monoclinic AcSn2Br7 in P21
functional: HSE06 hybrid DFT
computed band-gap energy: 3.76 eV

defect chalcopyrite ZnIn2Te4
functional: HSE06 hybrid DFT
computed band-gap energy: 1.61 eV
lab value: band gap 1.4 eV (roughly, a direct gap, at an unstated temperature, by optical absorption)

Cr2VSe4 in C2/m
functional: r2SCAN meta-GGA
computed band-gap energy: 0.45 eV

Rb2MnF5 in P4/mmm
functional: HSE06 hybrid DFT
computed band-gap energy: 4.11 eV

orthorhombic CsY2CuTe4 in Cmcm
functional: HSE06 hybrid DFT
computed band-gap energy: 1.28 eV

monoclinic RbLa2CuS6 in C2/m
functional: HSE06 hybrid DFT
computed band-gap energy: 1.55 eV

orthorhombic ZrO(CN2) in Imm2
functional: HSE06 hybrid DFT
computed band-gap energy: 3.60 eV

monoclinic NaMoF6 in C2/m
functional: r²SCAN+U
computed band-gap energy: 1.67 eV

rhombohedral (H3O)MgF3·6H2O in R3
functional: r²SCAN+D3
computed band-gap energy: 6.29 eV

orthorhombic MnUO4 in Imma
functional: HSE06 hybrid DFT
computed band-gap energy: 1.45 eV

tetragonal LiSrInP2 in I-4m2
functional: HSE06 hybrid DFT
computed band-gap energy: 1.34 eV

monoclinic Cs2InGaSe4 in C2/m
functional: r²SCAN+rVV10
computed band-gap energy: 1.48 eV